Pt5NiGe2Si2 (#8) ((001)-plane biaxial strain: -2%) was studied in DFT-LDA, where its maximum first-shell Ni–neighbour separation r_max equals 2.702 Å and its εzz (z normal to the (001) plane) equals 2.050 %. Within DFT-LDA, MnBr2 (#12) (pressurized to 1.5 GPa) is found to have a cell volume per atom of 23.3 Å³ per atom. Within PBE0@PBE, LaTaO4 (P-4m2) is found to have a calculated VBM–CBM gap of 4.61 eV. Within PBE+D3(BJ), LiBaGaF6 (#163) is found to have a calculated VBM–CBM gap of 6.15 eV. SnGeSi14 (#111) was studied in GFN1-xTB (tight binding), where its cell volume per atom equals 22.6 Å³ per atom. CdSiMoO6 (P312) was studied in LDA+U, where its electron effective mass m* equals 1.16 m_e. NbTi3Si2Ge2 (#25) ((001)-plane biaxial strain: -0.8%) was studied in r2SCAN meta-GGA, where its cell volume per atom equals 15.6 Å³ per atom. AuSbS2 (#156) was studied in PBE+D3(BJ), where its formation enthalpy equals 0.05 eV/atom. Within DFT (PBE), α-Hf is found to have a lattice parameter along the a axis of 3.202 Å, a c lattice constant of 5.055 Å, a volumetric mass density of 13.21 g/cc and an avg. NN distance rNN of 3.132 Å. In the lab, Hf (P63/mmc) shows a = 3.195 Å and a density of 13.3 g/cm³ (hcp, 298 K). Hg2Zn2SeSTe2 (#156) (under uniaxial strain of -1.5% in the [0001] direction) was studied in DFT (PBEsol), where its calculated VBM–CBM gap equals 0.00 eV. Within PBE+D3(BJ), HfZrSe4 (#164) (shear strain of +3.6% between the [1-100] and [11-20] directions) is found to have an avg. NN distance rNN of 2.662 Å, a minimum first-shell distance around Zr of 2.670 Å and a maximum first-shell Zr–neighbour separation r_max of 2.697 Å. Within WC, NiZnGa4 (#12) ((001)-plane biaxial strain: -2.25%) is found to have a calculated VBM–CBM gap of 0.00 eV. Within GLLB-SC, GeSi2 (#8) is found to have a calculated VBM–CBM gap of 0.86 eV. CdZnAsI (#160) was studied in r2SCAN meta-GGA (remark: doubtful: it includes the strain energy of another functional's geometry), where its formation enthalpy equals -0.36 eV/atom. Within RPBE, BaSnZr2O6 (#38) is found to have a calculated VBM–CBM gap of 3.26 eV. MoWS2Se2 (#187) was studied in r2SCAN meta-GGA, where its calculated VBM–CBM gap equals 0.93 eV. Experimentally, MoWS2Se2 (alloy, P63/mmc) has an optical gap of 1.74 eV (nanostructure, UV-Vis absorbance). Within DFT (PBE), ScInAl2N4 (#82) is found to have a lattice parameter along the a axis of 4.723 Å, a c lattice constant of 9.157 Å, a volumetric mass density of 4.385 g/cc and an avg. NN distance rNN of 1.974 Å. Within DFT (PBE), Ba2ZrTiO6 (Fm-3m) (+1.5% uniaxial strain along [110]) is found to have a cell volume per atom of 14.1 Å³ per atom. Cu4CoNiSn2 (#38) (under uniaxial strain of -1.2% in the [001] direction) was studied in DFT-LDA, where its cell volume per atom equals 12.8 Å³ per atom. Within HSE06 hybrid DFT, La2YSc3O9 (#156) is found to have a calculated VBM–CBM gap of 4.62 eV. Within MACE-MPA-0 (machine-learned potential), BaCa2PbS (#123) is found to have a cell volume per atom of 36.0 Å³ per atom. Within HSE06@PBE, W3MoS8 (P-6m2) (+3.6% shear strain between [0001] and [11-20]) is found to have a calculated minimum direct band gap of 2.052 eV. When Mo0.25W0.75S2 (alloy, P63/mmc) is measured, the band gap is 2.27 eV (1 layer, 300 K, scanning tunnelling spectroscopy). Within MACE-MPA-0 (machine-learned potential), zinc blende GaN (under uniaxial strain of +0.75% in the [001] direction) is found to have a cell volume per atom of 11.7 Å³ per atom. When unstrained GaN (P63mc) is measured, the volume is 11.52 Å³/atom (diffraction). HgZn2S3 (#156) ((0001)-plane biaxial strain: +1%) was studied in Stillinger-Weber (force field), where its strain energy per atom equals 1.814 meV atom⁻¹ and its mean in-plane stress σ∥ (positive = tensile) equals 1.362 GPa.